Simulation summary

Task: estimate the G0W0@r²SCAN result for paracelsian-type Ga<sub>2</sub>O<sub>8</sub>Si<sub>2</sub>Sr (start: r²SCAN).
Answer: least direct gap by G0W0 from r2SCAN 7.39 eV and excess of the least direct gap over the band gap by G0W0 from r2SCAN 0.00 eV

Q: What does r²SCAN+rVV10 give for B<sub>2</sub>BaO<sub>6</sub>Zr [No. 148]?
A: The density is 4.44 g/cm³, the energy above competing phases is -9 meV/atom and the cohesive energy is 7.01 eV/atom.

Task: estimate the a photovoltaic cell's simulation (drift-diffusion, with HSE06's gap and AMSET on r²SCAN's bands) result for S<sub>6</sub>Te<sub>2</sub> [No. 14] (light: 450, lifetime: 1, gap: HSE06, bands: semilocal).
Answer: cell efficiency under the laser at 450 nm 50.7 %, open-circuit voltage under the laser at 450 nm 1.64 V, short-circuit current per watt under the laser at 450 nm 360 mA/W and fill factor under the laser at 450 nm 86 %

Q: What does r²SCAN give for L21 Co<sub>2</sub>ScSi?
A: The density is 6.34 g/cm³, the energy above competing phases is 61 meV/atom, the cohesive energy is 5.07 eV/atom and the states at Fermi level is 0.22 per eV per atom.

Task: estimate the r²SCAN+rVV10 result for NbScSe<sub>4</sub> [No. 13].
Answer: energy of formation -1.28 eV/atom

Q: What does r²SCAN give for CuFe<sub>2</sub>S<sub>2</sub>Se<sub>2</sub>Tl [No. 3]?
A: The shear modulus is 10 GPa and the Young's modulus is 27 GPa.

Task: estimate the r²SCAN result for NaAcAlNbO6 [R3].
Answer: net moment 0.00 μB/atom

Q: What does r²SCAN give for CrGeLaO<sub>5</sub> [No. 15]?
A: The volume is 12.5 Å³/atom.

Q: What does r²SCAN give for Hf<sub>3</sub>Tc<sub>4</sub>Zn [No. 229]?
A: The volume is 16.4 Å³/atom.

Experimentally, MgSc2S4 (Fd-3m) has a volume of 21.43 Å³/atom (diffraction).
Q: What does r²SCAN give for MgSc2S4 [Fd-3m]?
A: The volume is 21.6 Å³/atom.

Q: What does PBEsol+DMFT at 600 K with a fixed double counting give for Cr<sub>3</sub>MnSnV [No. 156] (double counting: fixed, bands: pbesol, kelvin: 600)?
A: The magnetic ions' share of the states at the poorer edge of the gap by DMFT, taken as 0 if there is no gap or a wide band sets it is 0.00 %.

Q: What does r²SCAN give for CaZr(BO3)2 [R-3]?
A: The density is 3.64 g/cm³, the energy above competing phases is 9 meV/atom and the cohesive energy is 6.89 eV/atom.